DFT results

Calculations on Zr₂VN₃ [I4/mmm] with DFT (r2SCAN) (remark: doubtful: it includes the strain energy of another functional's geometry) yield a formation energy of -1.7 eV/atom.
Calculations on GeSiN₂O [Cm] (+2% equibiaxial strain in (001)) with DFT (PBEsol) (remark: doubtful) yield a strain-induced change in total energy of 8.922 meV/atom.
With PET-OMat-S (machine-learned potential), we obtain for VHfN₂ [P-6m2] a bulk elastic modulus of 209 GPa.
With DFT (LDA), we obtain for CdHg2Zn3O6 [Cm] (+3% biaxial strain in the (100) plane, other dimensions held) a strain-induced change in total energy of 17.54 meV/atom and an average in-plane normal stress (+ tensile, − compressive) of 6.441 GPa.
Calculations on Cu₂CaSrO₄ [P4/mmm] (-1% equibiaxial strain in (110)) with PET-OMat-S (machine-learned potential) yield an average volume per atom of 13 Å³/atom.
With PBE0, we obtain for Ga₄PAs₃ [R3m] a theoretical bandgap energy of 1.9 eV. In the lab, Ga4PAs3 (alloy, F-43m) shows a band gap of 1.72 eV (film, photoluminescence).
Calculations on ScBa2TaO6 [P4/mmm] with DFT (r2SCAN) yield an effective mass of electrons of 0.61 m0.
Calculations on indium monoarsenide [P6₃mc] (cell parameters taken from InSb) with DFT (PBEsol) (remark: without LO-TO splitting) yield a maximum zone-center phonon frequency (no LO-TO splitting) of 161 cm⁻¹. In the lab, unstrained InAs (zinc blende, F-43m) shows a highest zone-centre phonon of 217.3 cm⁻¹ (300 K, Raman).
With PBE0, we obtain for In₂SbAs [P-4m2] (at 6 GPa) (remark: doubtful: the run may have ended in a false, metastable or unconverged electronic or spin state) a theoretical bandgap energy of 0.0 eV. Measurements on InAs0.50Sb0.50 (alloy, zinc blende, F-43m) find a band gap of 0.11 eV (film, 5 K, magneto-infrared transmission).
Calculations on Ni₉NbTaTi [P4mm] with DFT (PBE) yield an average volume per atom of 12 Å³/atom.
Calculations on CuMgO₂ [P-6m2] with DFT (r2SCAN) (remark: doubtful: a missing or small moment may come from starting with too little spin, or none) yield a density of states within about 0.2 eV of the Fermi energy of 0.427 states/eV per atom and a mean Fermi velocity ⟨v_F⟩ of 2.963 10⁵ m/s.
With rigid-ion Morse (force field), we obtain for BaSr2Zr3O9 [P-3m1] an average volume per atom of 15 Å³/atom.